First-principles data

r²SCAN+U predicts that CuO$_4$V (P2$_1$/m) has a cell volume per atom of 11.1 A^3/atom.

r²SCAN+rVV10 predicts that O$_5$SbY$_2$ (P2$_1$/c) has a cell volume per atom of 13.6 A^3/atom.

r2SCAN meta-GGA predicts that Fe$_2$MoO$_6$ (Pbcn) has a cell volume per atom of 10.6 A^3/atom.

r²SCAN+U predicts that MnFeBO4 (Pnma, orthorhombic) has a cell volume per atom of 9.6 A^3/atom.

r2SCAN meta-GGA gives Cu3NbO4 (P1) a cell volume per atom of 13.2 A^3/atom.

r²SCAN+U predicts that Ba$_3$O$_7$V$_2$ (I4/mmm) has a cell volume per atom of 14.0 A^3/atom.

r2SCAN meta-GGA gives Ca$_4$O$_2$Si (P4/nmm) a cell volume per atom of 20.3 A^3/atom.

r²SCAN+U gives CrNdO$_3$ (Pnma) a cell volume per atom of 11.6 A^3/atom. Experiment gives it a volume of 11.33 Å³/atom (diffraction).